Calculated properties

When Mg$_2$HgZnTe$_4$ in Pm, No. 6 is calculated with MN12-SX, the calculated lowest direct band-gap energy E$_{dir}$ is 1.463 eV.
We ran r²SCAN+rVV10 on 2H-SrNiO$_3$ (uniaxially strained by -1.5% along [1$\bar{1}$00]) and found that its calculated lowest direct band-gap energy E$_{dir}$ is 1.818 eV.
We ran PBEsol+SOC on MgGeAs2 in I-42d (at 0.5 GPa) and found that its calculated lowest direct band-gap energy E$_{dir}$ is 0.708 eV.
We ran rev-vdW-DF2 on In$_2$S$_2$Se in R$\bar{3}$m, No. 166 and found that its calculated lowest direct band-gap energy E$_{dir}$ is 0.551 eV.
We ran HSE06 on Cd3MgS2Te2 in R3m and found that its calculated lowest direct band-gap energy E$_{dir}$ is 0.996 eV and its hole eff. mass (directional harmonic avg.) is 0.335 mₑ.
We ran SCAN on Mg$_2$HfGeO$_6$ in R3, No. 146 (uniaxially strained by +2.4% along [0001]) and found that its calculated lowest direct band-gap energy E$_{dir}$ is 4.683 eV.
When KTaF6 in R-3m is calculated with DD-r²SCANH, the calculated lowest direct band-gap energy E$_{dir}$ is 12.48 eV and the median photon energy hν for optical transitions is 18.79 eV.
We ran HSE06+D3 on LaScH$_2$ClI$_3$ in P3m1, No. 156 and found that its calculated lowest direct band-gap energy E$_{dir}$ is 2.782 eV.
We ran HSE06+D3 on BiSF in P3m1, No. 156 (remark: doubtful: it relaxed to a cell whose proportions differ from the given one's by over 8%) and found that its calculated lowest direct band-gap energy E$_{dir}$ is 2.353 eV and its median photon energy hν for optical transitions is 5.976 eV.
We ran CAM-B3LYP on stibnite Sb$_2$S$_3$ in Pnma, No. 62 and found that its calculated lowest direct band-gap energy E$_{dir}$ is 4.227 eV and its median photon energy hν for optical transitions is 6.311 eV. Experiment gives it a smallest direct gap of 1.72 eV (single crystal, direct, optical absorption).
When CuGaO2 in Pna21 (-1.6% biaxial strain in the (010) plane) is calculated with PBEsol (remark: doubtful: the gap is so narrow that the bands may be crossed or inverted), the calculated lowest direct band-gap energy E$_{dir}$ is 0.127 eV. Experiment gives CuGaO2 (Pna21) an optical gap of 1.47 eV (at an unstated temperature, by diffuse reflectance, on a powder).
When SnSb$_2$Te$_4$ in R$\bar{3}$m, No. 166 (P = 1.5 GPa) is calculated with r²SCAN+rVV10, the calculated lowest direct band-gap energy E$_{dir}$ is 0.206 eV.
When C6H14N2 in P21/c (+1.5% biaxial strain in the (001) plane) is calculated with HSE06+D3, the calculated lowest direct band-gap energy E$_{dir}$ is 5.865 eV and the hole eff. mass (directional harmonic avg.) is 2.184 mₑ.
When ordered Si$_{0.5}$Ge$_{0.5}$S$_2$ in I$\bar{4}$, No. 82 (-3% (100) biaxial strain) is calculated with HSE06, the calculated lowest direct band-gap energy E$_{dir}$ is 3.884 eV, the strain energy E$_s$ is 10.13 meV atom⁻¹ and the ⟨σ$_∥$⟩ (tension positive) is -2.313 GPa.
When ScAl$_3$BN$_5$ in Cm, No. 8 (using the GaAl$_3$BN$_5$ cell parameters) is calculated with PBEsol, the calculated lowest direct band-gap energy E$_{dir}$ is 2.451 eV.
We ran PBE0-1/3+SOC on Cd$_2$Hg$_2$STe$_3$ in P3m1, No. 156 (+0.5% (0001) biaxial strain) and found that its calculated lowest direct band-gap energy E$_{dir}$ is 1.075 eV, its strain energy E$_s$ is 0.395 meV atom⁻¹ and its ⟨σ$_∥$⟩ (tension positive) is 0.397 GPa.
We ran r²SCAN on Pb$_3$WO$_6$ in Fm$\bar{3}$m, No. 225 (P = 6 GPa) and found that its calculated lowest direct band-gap energy E$_{dir}$ is 0.438 eV.
When Na$_4$BaAs$_2$ in R$\bar{3}$m, No. 166 ((10$\bar{1}$0) plane strained biaxially by +3%, remaining dimensions unchanged) is calculated with HSE06, the calculated lowest direct band-gap energy E$_{dir}$ is 0.983 eV, the hole eff. mass (directional harmonic avg.) is 0.308 mₑ, the strain energy E$_s$ is 9.598 meV atom⁻¹ and the ⟨σ$_∥$⟩ (tension positive) is 1.711 GPa.
We ran PBE0 on Cs$_2$RbTl$_3$I$_6$ in C2/m, No. 12 and found that its calculated lowest direct band-gap energy E$_{dir}$ is 4.553 eV.
We ran HSE06+D3 on La2Bi2O4I3Br in I4mm and found that its calculated lowest direct band-gap energy E$_{dir}$ is 2.977 eV.
When Hf$_2$N$_2$BrI in Pmm2, No. 25 is calculated with HSE06+D3(BJ), the calculated lowest direct band-gap energy E$_{dir}$ is 2.734 eV.
We ran HSE06+D3(BJ) on MgSc$_2$S$_4$ in R$\bar{3}$m, No. 166 ([11$\bar{2}$0]–[1$\bar{1}$00] shear strain: +5.4%) and found that its calculated lowest direct band-gap energy E$_{dir}$ is 3.111 eV and its hole eff. mass (directional harmonic avg.) is 1.176 mₑ. When unstrained MgSc2S4 (Fd-3m) is measured, the band gap is 3.0 eV (powder, 300 K, optical).
We ran HSE06 on CuGa$_2$SbS$_2$ in I$\bar{4}$m2, No. 119 and found that its calculated lowest direct band-gap energy E$_{dir}$ is 0.360 eV.
We ran LDA on C10H22 in P-1 and found that its calculated lowest direct band-gap energy E$_{dir}$ is 6.290 eV.